Computed values

CsMgTlCl6 (P312) by HISS -> calculated widest gap near the Fermi level 4.453 eV, calculated gap between filled and empty levels 4.453 eV
Sr2CaSnTe4 (P2/m, no. 10) by GW (G₀W₀@r2SCAN) -> calculated widest gap near the Fermi level 2.510 eV, calculated gap between filled and empty levels 2.510 eV
Sr3Sn2O7 (Cmcm) by HSE -> calculated widest gap near the Fermi level 4.093 eV, calculated gap between filled and empty levels 4.093 eV
Bi2InO4F (C2/m, no. 12), neutral O vacancy (VO) (4-fold site), 24-atom cell by HSE -> calculated widest gap near the Fermi level 2.054 eV, calculated gap between filled and empty levels 2.054 eV
Cs2CdI4 (P2_1/m, no. 11), substitutional Al impurity at the Cd site (AlCd), 1 in 4 by r²SCAN -> calculated widest gap near the Fermi level 2.076 eV, calculated gap between filled and empty levels 0.996 eV
ScIn3Al4N8 (C2), P substituting for N (site 1 of 4), 1 in 16 by HLE16 -> calculated widest gap near the Fermi level 1.687 eV, calculated gap between filled and empty levels 1.687 eV
In5Ga3Se8 (Pm, no. 6) by HSE06+D3(BJ) -> calculated widest gap near the Fermi level 1.204 eV, calculated gap between filled and empty levels 1.204 eV
CaAg2GeF8 (Cmmm, no. 65), neutral Ge self-interstitial (Ge_i), 24-atom cell by evGW0@r2SCAN (remark: doubtful) -> calculated widest gap near the Fermi level 2.724 eV
Na5NpO6 (C2/m), Cl substituting for O (site 1 of 2), 1 in 18 by HSE (remark: doubtful) -> calculated widest gap near the Fermi level 2.745 eV
SrTiO3 (Imma, no. 74) by LDA -> calculated widest gap near the Fermi level 1.775 eV, calculated gap between filled and empty levels 1.775 eV; vs experiment: SrTiO3 (Pm-3m): band gap = 3.2 eV (powder, photoelectrochemical photocurrent spectrum)
Mg4CdZn3O8 (P1, no. 1) by GGA-PBEsol -> calculated widest gap near the Fermi level 1.261 eV, calculated gap between filled and empty levels 1.261 eV
CuInCr4S8 (F-43m, no. 216), substitutional P impurity at the S site (PS) (next to 3 Cr and 1 In), 1 in 16 by B3PW91 -> calculated widest gap near the Fermi level 0.569 eV, calculated gap between filled and empty levels 0.000 eV, net spin moment of the cell 23 μB, largest spin moment on one atom 3.045 μB
CaSnP2O8 (C2/m, no. 12), substitutional Si impurity at the P site (SiP), 1 in 6 by HSE -> calculated widest gap near the Fermi level 3.437 eV, calculated gap between filled and empty levels 2.159 eV, net spin moment of the cell 1 μB, largest spin moment on one atom 0.718 μB
GdAlO3 perovskite (Pnma) by TASK -> calculated widest gap near the Fermi level 5.849 eV, calculated gap between filled and empty levels 5.849 eV; vs experiment: optical gap = 7.08 eV (host exciton energy)
SrCuBiSe3 (P-1, no. 2), neutral Xe interstitial (Xe_i), 36-atom cell by HSE -> calculated widest gap near the Fermi level 1.323 eV, calculated gap between filled and empty levels 1.323 eV
Pb2Ti4O9F2 (C2/m, no. 12) by DD-r2SCANH -> calculated widest gap near the Fermi level 4.215 eV, calculated gap between filled and empty levels 4.215 eV; vs experiment: optical gap = 3.0 eV (at an unstated temperature, by diffuse reflectance spectroscopy)
InAl5N6 (P3m1, no. 156) by HSE06+D3(BJ) -> calculated widest gap near the Fermi level 2.629 eV, calculated gap between filled and empty levels 2.629 eV
Al5PSb4 (R3m, no. 160) by GGA-PBEsol -> calculated widest gap near the Fermi level 0.285 eV, calculated gap between filled and empty levels 0.285 eV
AgCuCdSiSe4 (I-4, no. 82), substitutional Ga impurity at the Cd site (GaCd), 1 in 4 by HSE -> calculated widest gap near the Fermi level 0.419 eV, calculated gap between filled and empty levels 0.000 eV
Ba2Lu2O5 (Ima2), neutral Li interstitial, 36-atom cell by DSH -> calculated widest gap near the Fermi level 3.125 eV, calculated gap between filled and empty levels 1.535 eV, net spin moment of the cell 1 μB, largest spin moment on one atom 0.020 μB
BaHfV2O8 (P-3m1), Mo substituting for V, 1 in 6 by HSE (remark: doubtful: a hybrid seldom loses a moment, so this one has probably kept a false state from its start) -> calculated widest gap near the Fermi level 4.591 eV, calculated gap between filled and empty levels 0.000 eV, net spin moment of the cell 0.000 μB, largest spin moment on one atom 0.000 μB
Ge2SnF8, two-dimensional crystal by GGA-PBEsol -> calculated widest gap near the Fermi level 3.335 eV, calculated gap between filled and empty levels 3.335 eV
Cu2HgO4 (I4_1/a, no. 88), substitutional Ag impurity at the Hg site (AgHg), 1 in 4 by HSEsol -> calculated widest gap near the Fermi level 0.889 eV, calculated gap between filled and empty levels 0.889 eV, net spin moment of the cell 1 μB, largest spin moment on one atom 0.502 μB
Ga3TeSeS, substitutional Al impurity at the Ga site (AlGa) (next to 1 Ga and 3 Se) in a sheet, 1 in 18 by HISS+SOC -> calculated widest gap near the Fermi level 2.510 eV, calculated gap between filled and empty levels 2.510 eV
MgPb2Sn2Se5 (Imm2, no. 44), neutral Sn vacancy (VSn) (site 2 of 2), 30-atom cell by HSE -> calculated widest gap near the Fermi level 0.540 eV, calculated gap between filled and empty levels 0.059 eV
ScInAl2N4 (Pmm2, no. 25), substitutional Zn impurity at the Al site (ZnAl) (site 1 of 2), 1 in 8 by mBJ (remark: doubtful: the moment doesn't fit the electron count, so bands are partly filled on this k-mesh) -> calculated widest gap near the Fermi level 1.613 eV, calculated gap between filled and empty levels 0.000 eV
foordite (SnNb2O6), substitutional Ta impurity at the Nb site (TaNb), 1 in 8 by DSH -> calculated widest gap near the Fermi level 2.981 eV, calculated gap between filled and empty levels 2.981 eV; vs experiment: undoped SnNb2O6 (C2/c): optical gap = 2.3 eV (powder, diffuse reflectance)
Ge5Si2 (Imm2, no. 44) by HSE -> calculated widest gap near the Fermi level 1.125 eV, calculated gap between filled and empty levels 1.125 eV
Ti3GeO8 (P2, no. 3), neutral O self-interstitial (O_i), 24-atom cell by GGA-PBEsol -> calculated widest gap near the Fermi level 2.246 eV, calculated gap between filled and empty levels 2.246 eV
zircon-type LuVO4 (I4_1/amd, no. 141), substitutional Ta impurity at the Lu site (Ta_Lu), 1 in 6 by vdW-DF-cx -> calculated widest gap near the Fermi level 2.540 eV, calculated gap between filled and empty levels 0.000 eV; vs experiment: undoped LuVO4 (I41/amd): band gap = 3.79 eV (normal-incidence reflectance maximum)
O1-NiO2, substitutional Zn impurity at the Ni site (ZnNi), 16.7% Zn by SCAN+rVV10 -> calculated widest gap near the Fermi level 0.452 eV, calculated gap between filled and empty levels 0.329 eV
alpha-As2Te3 (C2/m, no. 12), substitutional Ga impurity at the As site (GaAs) (6-fold site), 1 in 12 by evGW0@r2SCAN -> calculated widest gap near the Fermi level 0.490 eV, calculated gap between filled and empty levels 0.490 eV; vs experiment: undoped As2Te3 (monoclinic, C2/m): band gap = 1.0 eV (0 K)